First-principles data

When In5GaN6 [No. 8] is calculated with PET-MAD-S 1.6 (machine-learned potential), the volume per atom is 14.8 Å³ per atom.
We ran SevenNet-0 (machine-learned potential) on ZnLiAl [No. 99] and found that its volume per atom is 17.3 Å³ per atom.
When NbVW2 [P2/m] is calculated with PET-OMat-S (machine-learned potential), the volume per atom is 16.0 Å³ per atom.
When Na7LiB4O10 [No. 1] (+2% biaxial strain parallel to (001)) is calculated with SevenNet-l3i5 (machine-learned potential), the volume per atom is 11.8 Å³ per atom.
When NaLaMnO4 [No. 129] is calculated with PBE+U, the volume per atom is 13.0 Å³ per atom.
We ran vdW-DF-cx on CuSe2NbO7 [No. 63] and found that its volume per atom is 13.1 Å³ per atom.
When Cs2Fe2As2O7 [Imm2] is calculated with PBE+U, the volume per atom is 21.4 Å³ per atom.
When TiAl [No. 187] (-2% biaxial strain parallel to (0001)) is calculated with MACE-MPA-0 (machine-learned potential), the volume per atom is 16.0 Å³ per atom.
When Sr2AlNbO6 [No. 123] is calculated with MACE-MPA-0 (machine-learned potential), the volume per atom is 12.5 Å³ per atom.
When Sn2SiGe3 [P3m1] (-1.5% biaxial strain in the (0001) plane) is calculated with PET-OMAD-S (machine-learned potential), the volume per atom is 25.4 Å³ per atom.
When HfCo2 [No. 227] (-1% biaxial strain parallel to (001)) is calculated with MACE-MPA-0 (machine-learned potential), the volume per atom is 13.5 Å³ per atom. As measured, unstrained HfCo2 (Fd-3m) has a volume of 13.68 Å³/atom (diffraction).
We ran DFT-PBEsol on AuAlO2 [No. 156] and found that its volume per atom is 12.8 Å³ per atom.
When Cd2AsI [No. 160] is calculated with DFT (LDA), the volume per atom is 31.0 Å³ per atom.
We ran DFT (r2SCAN) on body-centered cubic Ta and found that its volume per atom is 18.1 Å³ per atom. In the lab, it shows a volume of 18.06 Å³/atom (diffraction).
We ran DFT-PBE on Ta5NbN6 [No. 8] (uniaxial [010] strain of -2%) and found that its volume per atom is 11.4 Å³ per atom.
We ran MACE-MPA-0 (machine-learned potential) on SrAl2PbO6 [Imm2] and found that its volume per atom is 11.1 Å³ per atom.
We ran SevenNet-l3i5+D3(BJ) (machine-learned potential) on 2H-CuGaO2 [No. 194] and found that its volume per atom is 11.1 Å³ per atom. Experiment gives CuGaO2 (R-3m) a volume of 11.32 Å³/atom (diffraction).
We ran DFT-PBE on CsLiH4SO5 [No. 8] (+3% biaxial strain parallel to (001)) and found that its volume per atom is 13.7 Å³ per atom. Measurements on unstrained CsLiH4SO5 (Cm) find a volume of 12.84 Å³/atom (diffraction).
We ran AM05 on Sr2TiSnO6 [I4/m] and found that its volume per atom is 12.6 Å³ per atom.
When Sc2TaNbN4 [P3m1] (-1.2% biaxial strain in the (11-20) plane) is calculated with DFT-PBE, the volume per atom is 10.8 Å³ per atom.
When TlInSSe [P4/mmm] (+3.6% biaxial strain in the (100) plane) is calculated with PET-MAD-S 1.6 (machine-learned potential), the volume per atom is 25.8 Å³ per atom.
We ran PET-OMat-S (machine-learned potential) on InScN2 [No. 156] and found that its volume per atom is 15.3 Å³ per atom.
We ran PET-OMAD-S (machine-learned potential) on R8 Si and found that its volume per atom is 17.6 Å³ per atom. Experiment gives Si (Fd-3m) a volume of 20.02 Å³/atom (300 K, diffraction).
We ran DFT (r2SCAN) on PtNi7Ge7Si [Cm] (-0.8% biaxial strain in the (001) plane) and found that its volume per atom is 13.4 Å³ per atom.
When Ag2Cu2OS [Cmm2] (-2% uniaxial strain along [100]) is calculated with SevenNet-l3i5 (machine-learned potential) (remark: doubtful: it relaxed to a cell whose proportions differ from the given one's by over 8%), the volume per atom is 18.3 Å³ per atom.
When Ruddlesden-Popper Sr2SnO4 [I4/mmm] (+1.6% biaxial strain in the (110) plane) is calculated with rigid-ion Morse (force field), the volume per atom is 15.3 Å³ per atom.
We ran DFT-PBE on Ni4PtSi3 [No. 146] and found that its volume per atom is 12.1 Å³ per atom.
We ran MACE-MPA-0+D3(BJ) (machine-learned potential) on In3GaSe2S2 [No. 156] and found that its volume per atom is 27.2 Å³ per atom.
When LiYHfZrO6 [No. 82] is calculated with DFT-PBE, the volume per atom is 13.0 Å³ per atom.
We ran DFT-PBE on HfTi2Ta3N6 [Pmm2] and found that its volume per atom is 10.6 Å³ per atom.
When GaSc3O6 [No. 148] (at 12 GPa) is calculated with DFT (r2SCAN), the volume per atom is 10.8 Å³ per atom.
We ran MACE-MPA-0 (machine-learned potential) on CdMnTe2 [No. 8] and found that its volume per atom is 34.9 Å³ per atom.